Computed values

## AuCu5Sn4 [P1], neutral Sn vacancy defect (site 2 of 4), 30 atoms per supercell, pure elements as reference
PET-OMAD-S (machine-learned potential) results
formation energy: -0.30 eV

## CaCoSb2 [P4/nmm], (100) surface, 8.5-Å-thick slab
vdW-DF results
electronic DOS in a window of about ±0.2 eV centered on the Fermi energy: 0.826 states/eV per atom
electron spin polarization in an energy window around E_F: -7.70 %
maximum site-projected spin moment: 0.748 μB

## MgPbSnS3 [P3m1]
HSE06 results
theoretical largest E_g near the Fermi energy: 0.398 eV
theoretical ε(lowest unoccupied) − ε(highest occupied): 0.398 eV

## SrAgCrTe3 [P21/m], (001) surface, 9.4-Å-thick slab
PBEsol results
remark: doubtful
work function: 4.97 eV

## MnCoGe [P63/mmc]
HSE06 results
magnetic moment per atom: 1.49 μB/atom
expt.: saturation moment per atom = 0.9267 μB (hexagonal Ni2In-type, literature measurement)

## PtNi2Cu5 [I4/mmm]
HISS results
electronic DOS in a window of about ±0.2 eV centered on the Fermi energy: 0.282 states/eV per atom

## LaCrF6 [Fm-3m]
optPBE-vdW results
remark: doubtful
m_e*: 1.96 m_0

## ThCl4 (thorium tetrachloride) [I41/a]
OFR2 results
theoretical minimum direct band gap: 3.860 eV

## Co2GaAl, (110) film, about 8 Å thick, with In for the outermost Al
HSEsol results
remark: doubtful
electronic DOS in a window of about ±0.2 eV centered on the Fermi energy: 0.321 states/eV per atom

## NaAlH4 [I41/a], (101) surface, 13.5 Å film
HISS results
ionization energy: 6.89 eV

## AgMnTiS4 [Imma], In atom occupying a Ti lattice site, 1/4 substitution
HSE06 results
remark: doubtful
substitution energy E_sub: 3.51 eV

## Ta5Mn4Fe [P4/mmm], (110) surface, 8.6 Å film
PBEsol results
electronic DOS in a window of about ±0.2 eV centered on the Fermi energy: 0.890 states/eV per atom
electron spin polarization in an energy window around E_F: -16.84 %
maximum site-projected spin moment: 1.057 μB

## V8O [P42/mnm]
PET-OMAD-S (machine-learned potential) results
volume per atom: 12.2 Å3/atom

## CaH2F4 [Fddd]
MS-B86bl results
remark: doubtful: it includes the strain energy of another functional's geometry
E_form: -2.42 eV/atom

## Hg2Zn3Se2Te3 [R3m], (11-20) surface, 4.3 Å film
PBEsol+U results
remark: doubtful: it includes the strain energy of another functional's geometry
specific surface energy: 0.23 J/m^2

## ordered Hf1.5Zr0.5Mn [P4/mmm], neutral Zr vacancy defect, 24-atom host supercell
r²SCAN results
remark: doubtful
total magnetic moment per cell: 16.19 μB

## Co4NiCu [R3], neutral Cu vacancy, 24-atom cell
r²SCAN results
electronic DOS in a window of about ±0.4 eV centered on the Fermi energy: 0.833 states/eV per atom
electron spin polarization in an energy window around E_F: -70.51 %
total magnetic moment per cell: 32.57 μB
maximum site-projected spin moment: 1.992 μB

## Nb2CrMn3Ru6 [C2/m]
HSE06 results
electronic DOS in a window of about ±0.4 eV centered on the Fermi energy: 0.371 states/eV per atom
electron spin polarization in an energy window around E_F: 53.66 %
maximum site-projected spin moment: 4.018 μB

## LaHS2 [P21/m], (110) surface, 10.1-Å-thick slab
HSEsol results
theoretical minimum direct band gap: 3.423 eV

## Cr2Rh3Zn [P4/mmm], (101) surface, 11.3-Å-thick slab
vdW-DF-C09 results
remark: doubtful
magnetic moment per atom: 0.42 μB/atom

## Mg2Co3Ga [R-3m]
r²SCAN results
electronic DOS in a window of about ±0.4 eV centered on the Fermi energy: 0.441 states/eV per atom
electron spin polarization in an energy window around E_F: -26.54 %
maximum site-projected spin moment: 1.611 μB

## Ni3AsS, (010) film, with a thickness of about 13 Å, orientation given in the ordered crystal's own axes
PBEsol results
lattice parameter along the a axis: 3.639 Å
cell length b: 5.746 Å
avg. NN distance r_NN: 2.188 Å
geometric thickness (center to center of the outermost atoms): 11.22 Å

## ZrMoN2 [R-3], Hf atom occupying a Zr lattice site (site 2 of 2), 1/12 substitution
HSE06 results
substitution energy E_sub: 0.00 eV

## Pd7Ag [Fm-3m], neutral Pd vacancy defect (next to 2 Ag and 10 Pd), 32-atom host supercell
mBEEF results
electronic DOS in a window of about ±0.4 eV centered on the Fermi energy: 1.290 states/eV per atom

## Hf2Ti2CN3 [R3m], neutral N interstitial, 32-atom cell, from the pure elements
PBEsol results
formation energy: 2.71 eV

## ordered BaSe0.5Te0.5 [Pmmn], (100) surface, 11.9-Å-thick slab
TASK results
ionization energy: 3.89 eV

## RuNi3Si4 [R3], neutral Si vacancy defect (next to 6 Ni, 1 Ru and 6 Si), 32 atoms per supercell, pure elements as reference
r²SCAN results
formation energy: 0.18 eV

## Ca2SnTe3 [P-3m1], (11-20) surface, 11.1-Å-thick slab
r²SCAN results
specific surface energy: 0.56 J/m^2

## MgBe3C4N8 [I222]
PET-OMat-S (machine-learned potential) results
polycrystalline shear wave velocity: 3.910 km/s
Debye temperature from elastic constants: 597.0 K

## Ir3Rh [I4/mmm], (100) surface, 3.8-Å-thick slab
r2SCAN+rVV10 results
theoretical bandgap energy: 0.00 eV

## Nb2CSi [P63/mmc]
PET-OMAD-S (machine-learned potential) results
lowest zone-center optical phonon frequency (negative if imaginary): 104.7 cm⁻¹

## CaTlTeI [R3m], sheet, thickness 1 layer
r2SCAN+rVV10 results
E_form: -1.30 eV/atom